Task: estimate the DFT (r2SCAN) result for monoclinic Th2NiRu (P2_1/m, #11).
Answer: calculated bandgap energy 0.00 eV

Task: estimate the an optimally tuned hybrid with spin-orbit coupling result for tetragonal CsCd4As3 (P4/mmm, #123).
Answer: calculated bandgap energy 0.76 eV

Q: What does DFT (r2SCAN) give for the (110) surface of CaCu2O3 (Pmmn)?
A: The r2SCAN molecular adsorption energy of H2O is -1.00 eV.

Task: estimate the the study of adsorption in HSE06 (starting from r2SCAN+rVV10's structures) result for the cubic FePdSb6(1 0 0) surface (Pn-3, #201) (slab: large).
Answer: HSE06 adsorption energy of CO -2.28 eV

Task: estimate the DFT (r2SCAN) result for Ba2Zn(PO4)2 (P21/c).
Answer: formation energy -2.75 eV/atom

Task: estimate the r2SCAN+rVV10 result for tetragonal CaMgGa3 (I-4m2, #119) (no spin).
Answer: calculated bandgap energy 0.00 eV

Experimentally, RuSb2 (Pnnm) has a band gap of 0.29 eV (marcasite, single crystal, electrical resistivity).
Q: What does r2SCANh give for marcasite-type ruthenium diantimonide (Pnnm, #58)?
A: The calculated bandgap energy is 0.56 eV.

Q: What does DFT (r2SCAN) give for La3CuGe3 (Imm2)?
A: The D_calc is 6.61 g/cc, the energy relative to the most stable decomposition products is 48 meV atom⁻¹, the E_coh per atom is 4.73 eV/atom and the electronic DOS g(E_F) is 0.46 per eV per atom.

Task: estimate the DFT (r2SCAN) result for the (010) surface of Tb(SeO3)Cl (Pnma) (remark: about 0.4 eV more on a face of like energy; 4f levels left out).
Answer: depth of the conduction band minimum below the vacuum level in semilocal DFT 2.61 eV and semilocal ionisation potential IP = E_vac − E_V 7.74 eV

Task: estimate the DFT (r2SCAN) result for a neutral V vacancy in Sr2BiV3O11 (P-1) (V-rich).
Answer: energy of formation 11.10 eV

Q: What does DFT (r2SCAN) give for monoclinic Cd2Ge2As3P (C2, #5)?
A: The electronic contribution to the dielectric constant from r2SCAN is 13.23.

In the lab, LaN (Fm-3m) shows a density of 6.73 g/cm³ (cubic, 298 K) and a cohesive energy of 6.26 eV per atom.
Task: estimate the DFT (r2SCAN) result for rock-salt lanthanum nitride (Fm-3m, #225).
Answer: D_calc 6.80 g/cc, energy relative to the most stable decomposition products 12 meV atom⁻¹ and E_coh per atom 5.88 eV/atom

Experimentally, Fe2GeO4 (Fd-3m) has a bulk modulus of 196 GPa.
Task: estimate the r2SCAN+U result for orthorhombic iron orthogermanate (Pnma, #62).
Answer: incompressibility 129 GPa

Q: What does DFT (r2SCAN) give for hexagonal Hf3Ni3Zn2 (P6_3/mcm, #193)?
A: The formation energy is -0.44 eV/atom.

Q: What does hybrid DFT (HSE06) give for ZrGe2O6 (Pbcn)?
A: The calculated smallest valence-to-conduction band separation at the same k-point is 4.82 eV and the calculated fundamental gap including spin–orbit effects is 4.82 eV.

Experimentally, Bi2W2O9 (aurivillius-like) has a band gap of 3.0 eV.
Q: What does hybrid DFT (HSE06) give for Aurivillius-phase Bi2W2O9 (Pbcn, #60)?
A: The calculated bandgap energy is 3.59 eV.